Calculated properties

PBEsol run on Ni1 Zr2 (#140), at 1.5 GPa finished: volume strain ε_V = -1.129 %
PBEsol run on cubic perovskite BaSnO3, biaxially strained by -1% in the (111) plane finished: atomic volume = 13.8 Å³ per atom; vs observed: unstrained BaSnO3 (Pm-3m): volume 13.87 Å³/atom (diffraction)
r²SCAN+D3(BJ) run on Al2 B2 N3 P1 (#187) finished: atomic volume = 13.1 Å³ per atom
r2SCAN run on tetragonal WSi2, uniaxial [001] strain of +2%, laterally clamped finished: calculated band gap = 0.00 eV; vs observed: WSi2 (hexagonal, P6222): band gap 0.4 eV (film, from temperature dependence of resistivity, resistivity versus temperature)
PW91 run on S1 Se1 Zn2 (#156) finished: directionally averaged hole effective mass (harmonic mean) = 0.334 mₑ
PBEsol run on Mo3 N4 Ti1 (#10), biaxially strained by +0.8% in the (001) plane finished: calculated band gap = 0.00 eV
r2SCAN run on Na2 Nb1 O6 Ta1 (#146), biaxially strained by -1% in the (0001) plane (remark: doubtful) finished: directionally averaged hole effective mass (harmonic mean) = 4.698 mₑ
PBEsol run on NiFe (Pm-3m) finished: atomic volume = 11.0 Å³ per atom; vs observed: NiFe (P4/mmm): volume 11.49 Å³/atom (diffraction)
PBE run on C1 Sn1 Te1 Zn1 (#24), biaxially strained by +1% in the (001) plane finished: lattice constant a = 5.429 Å, length of lattice vector b = 5.548 Å, cell parameter along the c axis = 12.03 Å, mass per unit volume = 5.933 g/cm³, average nearest-neighbor distance = 2.314 Å, distance from tin to the closest atom in its first coordination shell = 2.239 Å
MACE-MPA-0 (machine-learned potential) run on MgLa2ZrO6 (P21/c) (remark: without LO-TO splitting) finished: maximum zone-center phonon frequency (no LO-TO splitting) = 641 1/cm
PBE run on Nb1 O6 Pb2 Zr1 (#225), biaxially strained by +0.8% in the (001) plane finished: DOS within ~0.2 eV of E_F = 0.360 states/eV per atom
PET-OMAD-S+D3(BJ) (machine-learned potential) run on orthorhombic BaTiO3, biaxially strained by -1% in the (010) plane finished: E_strained − E_unstrained = 2.701 meV/atom, average in-plane stress (σ_xx + σ_yy)/2 (tensile > 0) = -3.617 GPa
PBE run on Hf1 O8 W2 Zr1 (#10) finished: DOS within ~0.4 eV of E_F = 0.516 states/eV per atom
MACE-MPA-0 (machine-learned potential) run on Hf2Ta3CrC6 (Cm) finished: bulk elastic modulus = 295 GPa
GFN1-xTB (tight binding) run on cooperite (PtS), biaxially strained by -3% in the (100) plane finished: minimum optical phonon frequency ω_min at the Γ point (imaginary modes negative) = 75.53 1/cm
PBE run on 4H-SiC (P63mc) finished: ΔH_f = -0.27 eV per atom; vs observed: formation enthalpy -66.6 kJ/mol (4H)
PBE run on Al1 N5 Sc4 (#166), [11-20]–[1-100] shear strain: +1.2% finished: E_strained − E_unstrained = 0.730 meV/atom, τ_shear = 1.780 GPa
PBEsol run on Co1 Ir1 Ru1 W1 (#47) finished: mass per unit volume = 16.83 g/cm³, average nearest-neighbor distance = 2.633 Å, lattice constant a = 3.711 Å, length of lattice vector b = 3.735 Å, cell parameter along the c axis = 3.816 Å, average W-site bond length (12 nearest neighbors) = 2.655 Å
SevenNet-0+D3(BJ) (machine-learned potential) run on 1T-SnSe2 (P-3m1), +3% uniaxial strain along [1-100] finished: minimum optical phonon frequency ω_min at the Γ point (imaginary modes negative) = 117.3 1/cm
PET-OMat-S (machine-learned potential) run on Fe2 Ni2 Pd1 Pt3 (#25) finished: shear modulus (VRH average) = 82.82 GPa, Young's modulus E in the Hill approximation = 207.4 GPa, Poisson's ratio ν_H in the Hill approximation = 0.252, longitudinal sound velocity v_l (polycrystalline) = 4.223 km s⁻¹, aggregate shear-wave velocity V_S = 2.431 km s⁻¹, Debye temperature from elastic constants = 336.4 K
LDA run on Ge1 Pt2 Si1 (#26) finished: DOS within ~0.2 eV of E_F = 0.249 states/eV per atom
PBEsol run on O5 Ta2 (#59), uniaxial [001] strain of +1.5%, laterally clamped finished: average nearest-neighbor distance = 1.906 Å, distance from tantalum to the closest atom in its first coordination shell = 1.862 Å, distance from Ta to its farthest first-shell neighbor = 2.195 Å
PBE run on Al3 N4 Y1 (#65), biaxially strained by +3% in the (001) plane finished: atomic volume = 10.6 Å³ per atom
PBE run on Mo2Ru3 (R-3m), +2% biaxial strain in the (10-10) plane finished: atomic volume = 15.0 Å³ per atom